DFT results

GeBi₂Te₄ [R3̄m] was studied in LDA, where its volume per atom equals 31.0 Å³ per atom. Experimentally, GeBi2Te4 (R-3m) has a volume of 29.61 Å³/atom (diffraction).
Within WC, Cu(Zn) (site 2 of 2) in MgCd₃Zn₂O₆ (magnesium cadmium zinc oxide) [P3m1] (dopant: Cu, 25%) is found to have a total magnetization of the cell of 0.938 μ_B and a maximum spin magnetic moment on a single atom of 0.541 μ_B.
zinc-blende gallium(III) antimonide was studied in r²SCAN, where its volume per atom equals 28.8 Å³ per atom.
Within PBE, a (100)-oriented surface of TiNbCu₂ intermetallic [P2/m] (9.6 Å thin film) (remark: doubtful: it includes the strain energy of another functional's geometry) is found to have a specific surface energy of 2.10 J/m^2.
BiSbAs₂O₈ [Pm] was studied in PBEsol, where its formation energy per atom equals -1.32 eV per atom.
Within SevenNet-l3i5 (machine-learned potential), ZnO (zinc monoxide) [F4̄3m] is found to have a bulk modulus K of 136 GPa. Measurements on ZnO (wurtzite, P63mc) find a bulk modulus of 142.4 GPa.
An isolated sheet of BN (boron nitride) [P6̄m2] (layer count 3) was studied in LDA, where its ionization potential (IP) equals 6.03 eV.
A sheet of FeCl3 [P312] (1 layer) was studied in PBEsol, where its magnetic moment equals 1.25 μB per atom.
Within r²SCAN, a (112̄0)-oriented surface of Mo₃CrN₄ (molybdenum chromium nitride) [P6̄m2] (7.0 Å thin film) (remark: doubtful) is found to have a DOS within ~0.2 eV of EF of 0.487 states/eV per atom.
Within LDA, an isolated sheet of Ge₂C₃ [R3m] (layer count 2) is found to have a DOS within ~0.2 eV of EF of 0.130 states/eV per atom.
Within PBE, Y2TaNbO8 [C2] is found to have an average distance from Y to its 8 nearest neighbors of 2.376 Å.
Neutral V(Bi) in BiTlSeTe [R3m] (28-atom simulation cell, with respect to the elemental phases) was studied in PBEsol, where its E_form equals 2.64 eV.
Within PBEsol+D3(BJ), a (112̄0)-oriented surface of AgBiS₂ (silver bismuth sulphide) [R3̄m] (8.3 Å thin film) is found to have an ionization potential (IP) of 5.22 eV.
A (010) surface slab of TiVS₂ (titanium vanadium sulfide) (film thickness ~12 Å, plane indexed on the ordered lattice, Hf replacing the outermost Ti atoms) was studied in PBEsol, where its mean nearest-neighbor separation equals 2.355 Å, its thickness t measured between outermost atomic centres equals 10.92 Å and its dNN between a substituted site and the rest of the film equals 2.372 Å.
Within MACE-MPA-0+D3(BJ) (machine-learned potential), TiZr₂Si₃O₁₂ [P2] is found to have a formation energy per atom of -3.08 eV per atom.
Ti₄CN₃ [C2/m] was studied in PBEsol, where its unit-cell parameter a equals 9.919 Å, its lattice constant b equals 2.987 Å, its lattice parameter c equals 5.174 Å, its ρ equals 5.400 g/cm³, its mean nearest-neighbor separation equals 2.105 Å and its interaxial angle β in the conventional cell equals 100.0 deg.